DFT results

[GGA-PBEsol] trigonal InGaAlSb3 (P3m1): VRH shear modulus G = 25.21 GPa, Hill-averaged Young's modulus = 64.46 GPa, elastic stiffness constant C11 = 85.17 GPa, elastic stiffness constant C12 = 31.84 GPa, elastic stiffness constant C13 = 27.30 GPa, elastic stiffness constant C33 = 93.14 GPa
[PET-MAD-S 1.6 (machine-learned potential)] ilmenite-type ZnSnO3 (R-3): VRH shear modulus G = 53.75 GPa, Hill-averaged Young's modulus = 145.9 GPa, elastic stiffness constant C11 = 311.1 GPa, elastic stiffness constant C12 = 154.4 GPa, elastic stiffness constant C13 = 99.06 GPa, elastic stiffness constant C33 = 235.3 GPa
[PET-OMat-S (machine-learned potential)] tetragonal MnCo4Ni3 (P-4m2): VRH shear modulus G = 81.60 GPa, Hill-averaged Young's modulus = 210.0 GPa, elastic stiffness constant C11 = 220.1 GPa, elastic stiffness constant C12 = 131.2 GPa, elastic stiffness constant C13 = 137.8 GPa, elastic stiffness constant C33 = 221.8 GPa
[GGA-PBEsol] cubic B4SbAs3 (P-43m): VRH shear modulus G = 112.8 GPa, Hill-averaged Young's modulus = 262.1 GPa, elastic stiffness constant C11 = 247.9 GPa, elastic stiffness constant C12 = 69.79 GPa, elastic stiffness constant C44 = 132.1 GPa
[GGA-PBE] wurtzite SiGe (P63mc): VRH shear modulus G = 55.78 GPa, Hill-averaged Young's modulus = 133.7 GPa, ΔE (vs. Pmma phase) = 20.19 meV per atom
[MACE-MPA-0 (machine-learned potential)] tetragonal Zn3STe2 (I-4m2): VRH shear modulus G = 21.13 GPa, Hill-averaged Young's modulus = 55.28 GPa, elastic stiffness constant C11 = 82.54 GPa, elastic stiffness constant C12 = 21.24 GPa, elastic stiffness constant C13 = 39.77 GPa, elastic stiffness constant C33 = 65.27 GPa
[PET-OMat-S (machine-learned potential)] trigonal Sn3C2Ge (P3m1): VRH shear modulus G = 34.39 GPa, Hill-averaged Young's modulus = 89.35 GPa, elastic stiffness constant C11 = 114.7 GPa, elastic stiffness constant C12 = 37.65 GPa, elastic stiffness constant C13 = 59.75 GPa, elastic stiffness constant C33 = 133.4 GPa
[SevenNet-0 (machine-learned potential)] tetragonal Ba2ZrSnO6 (P4/mmm): VRH shear modulus G = 84.94 GPa, Hill-averaged Young's modulus = 213.5 GPa, polycrystalline Poisson's ratio ν (Hill average) = 0.257, longitudinal sound velocity vl (polycrystalline) = 6.361 km s⁻¹, polycrystalline shear wave velocity = 3.640 km s⁻¹, Debye temperature from elastic constants = 487.8 K
[GGA-PBEsol] tetragonal KC (I41/acd): VRH shear modulus G = 8.76 GPa, Hill-averaged Young's modulus = 23.17 GPa, elastic stiffness constant C11 = 33.18 GPa, elastic stiffness constant C12 = 17.23 GPa, elastic stiffness constant C13 = 14.07 GPa
[r²SCAN] trigonal HgMg3S3Se (P3m1), in the HgCd3S3Se lattice: VRH shear modulus G = 19.99 GPa, Hill-averaged Young's modulus = 51.16 GPa, elastic stiffness constant C11 = 66.90 GPa, elastic stiffness constant C12 = 27.80 GPa, elastic stiffness constant C13 = 20.83 GPa
[MACE-MPA-0 (machine-learned potential)] trigonal Sc2YN3 (P-3m1): VRH shear modulus G = 145.7 GPa, Hill-averaged Young's modulus = 346.8 GPa, elastic stiffness constant C11 = 379.6 GPa, elastic stiffness constant C12 = 90.79 GPa, elastic stiffness constant C13 = 86.87 GPa, elastic stiffness constant C33 = 392.3 GPa
[PET-OMat-S (machine-learned potential)] trigonal Ni2HgSn (P-3m1): VRH shear modulus G = 39.43 GPa, Hill-averaged Young's modulus = 105.5 GPa, relative energy E_rel (reference: P-6m2 ordering) = 23.90 meV per atom
[DFT-LDA] cubic BaZrO3 (Pm-3m): VRH shear modulus G = 104.1 GPa, Hill-averaged Young's modulus = 260.5 GPa, elastic stiffness constant C11 = 348.6 GPa, elastic stiffness constant C12 = 87.73 GPa, elastic stiffness constant C44 = 89.46 GPa; vs experiment: shear modulus = 103 GPa, Young's modulus = 240.5 GPa (polycrystal, 96% dense, 298 K)
[PET-MAD-S 1.6+D3(BJ) (machine-learned potential)] tetragonal ZnHgS2 (P-4m2): VRH shear modulus G = 19.64 GPa, Hill-averaged Young's modulus = 53.69 GPa, elastic stiffness constant C11 = 101.0 GPa, elastic stiffness constant C12 = 38.41 GPa, elastic stiffness constant C13 = 60.00 GPa, elastic stiffness constant C33 = 87.78 GPa
[PET-OMat-S (machine-learned potential)] trigonal Al3As2Sb (P3m1): VRH shear modulus G = 33.96 GPa, Hill-averaged Young's modulus = 85.47 GPa, elastic stiffness constant C11 = 107.8 GPa, elastic stiffness constant C12 = 35.32 GPa, elastic stiffness constant C13 = 30.47 GPa, elastic stiffness constant C33 = 122.8 GPa
[MACE-MPA-0 (machine-learned potential)] monoclinic TaNb3V2C3 (Cm): VRH shear modulus G = 83.53 GPa, Hill-averaged Young's modulus = 224.5 GPa
[PET-MAD-S 1.6 (machine-learned potential)] orthorhombic MoW2S9 (Cmmm): VRH shear modulus G = 37.67 GPa, Hill-averaged Young's modulus = 97.55 GPa
[GGA-PBEsol] NbAs (I41md): VRH shear modulus G = 91.76 GPa, Hill-averaged Young's modulus = 234.8 GPa, elastic stiffness constant C11 = 289.7 GPa, elastic stiffness constant C12 = 155.7 GPa, elastic stiffness constant C13 = 124.2 GPa, elastic stiffness constant C33 = 231.3 GPa
[PET-MAD-S 1.6 (machine-learned potential)] WC (P63mc): VRH shear modulus G = 37.13 GPa, Hill-averaged Young's modulus = 106.3 GPa, elastic stiffness constant C11 = 286.7 GPa, elastic stiffness constant C12 = 200.8 GPa, elastic stiffness constant C13 = 244.9 GPa, elastic stiffness constant C33 = 542.2 GPa; vs experiment: WC (P-6m2): shear modulus = 304 GPa (polycrystal, ultrasonic velocities to 14 GPa), Young's modulus = 700 GPa (approximate)
[GGA-PBEsol] trigonal Ga2AlNP2 (P3m1): VRH shear modulus G = 47.48 GPa, Hill-averaged Young's modulus = 122.6 GPa, elastic stiffness constant C11 = 156.8 GPa, elastic stiffness constant C12 = 66.46 GPa, elastic stiffness constant C13 = 55.89 GPa, elastic stiffness constant C33 = 216.5 GPa
[MACE-MPA-0 (machine-learned potential)] tetragonal Hf2TiCN2 (I4mm): VRH shear modulus G = 176.1 GPa, Hill-averaged Young's modulus = 437.0 GPa, elastic stiffness constant C11 = 518.4 GPa, elastic stiffness constant C12 = 175.3 GPa, elastic stiffness constant C13 = 152.1 GPa, elastic stiffness constant C33 = 534.0 GPa
[MACE-MPA-0 (machine-learned potential)] tetragonal KNbO2S (P4mm): VRH shear modulus G = 31.53 GPa, Hill-averaged Young's modulus = 81.16 GPa, elastic stiffness constant C11 = 126.1 GPa, elastic stiffness constant C12 = 81.35 GPa, elastic stiffness constant C13 = 31.58 GPa, elastic stiffness constant C33 = 74.91 GPa
[SevenNet-l3i5 (machine-learned potential)] tetragonal CsGaF4 (I-4m2): VRH shear modulus G = 4.30 GPa, Hill-averaged Young's modulus = 11.62 GPa, elastic stiffness constant C11 = 22.82 GPa, elastic stiffness constant C12 = 12.18 GPa, elastic stiffness constant C13 = 8.19 GPa, elastic stiffness constant C33 = 17.06 GPa
[PET-OMat-S (machine-learned potential)] α-CsPbBr3: VRH shear modulus G = 7.95 GPa, Hill-averaged Young's modulus = 20.84 GPa, elastic stiffness constant C11 = 42.35 GPa, elastic stiffness constant C12 = 6.41 GPa, elastic stiffness constant C44 = 4.27 GPa, polycrystalline Poisson's ratio ν (Hill average) = 0.311; vs experiment: C44 = 2.45 GPa (at 420 K, by inelastic neutron scattering, on a single crystal); CsPbBr3 (Pnma): Young's modulus = 15.8 GPa